With PBE0@PBE, we obtain for α-GeTe (R3m) a calculated smallest direct gap of 1.577 eV.

Experimentally, bulk SrSe (Fm-3m) has a smallest direct gap of 4.47 eV (single crystal, optical spectra). Calculations on the (110) B1 strontium monoselenide surface (11.0 Å thick film) with PBE0@PBE yield a calculated smallest direct gap of 3.255 eV.